Simulation summary

hexagonal V4InC2Sb (space group P-6m2) / DFT-LDA / volume: 12.8 Å³/atom
AgNi2AlO4 (space group I-42m), +2.4% biaxial strain in the (110) plane / HSE / volume: 12.0 Å³/atom
rhombohedral SrCO3 (space group R3m) / HSE12s / volume: 12.9 Å³/atom; vs lab value: SrCO3 (Pnma): volume = 12.95 Å³/atom (diffraction)
cubic ScIrCoGa intermetallic (space group F-43m) / r²SCAN / volume: 14.1 Å³/atom
tetragonal NbV2Rh3 intermetallic (space group P4/mmm) / MACE-MPA-0 (machine-learned potential) / volume: 14.5 Å³/atom
monoclinic lanthanum hafnium zirconium oxide (La2HfZrO7) (space group Cm) / PET-MAD-S 1.6 (machine-learned potential) / volume: 18.0 Å³/atom
hexagonal titanium cobalt germanide (TiCoGe) (space group P-62m), +1.2% biaxial strain in the (0001) plane / GGA-PBEsol / volume: 13.4 Å³/atom
trigonal Mg2SiO4 (space group P-3m1), +1.2% uniaxial strain along [11-20] / vdW-DF2 / volume: 11.0 Å³/atom; vs lab value: unstrained Mg2SiO4 (Pnma): volume = 10.33 Å³/atom (298 K, diffraction)
cubic zirconium silicide (ZrSi) (space group F-43m) / DFT-LDA / volume: 26.5 Å³/atom; vs lab value: ZrSi (Cmcm): volume = 17.49 Å³/atom (diffraction)
tetragonal RuGa2 intermetallic (space group P4/mmm) / HISS / volume: 16.4 Å³/atom
monoclinic MgCu2SiSeTe3 (space group Cm) / DFT-LDA / volume: 24.9 Å³/atom
tetragonal strontium iron carbide (SrFe2C2) (space group I4/mmm) / HSE / volume: 12.6 Å³/atom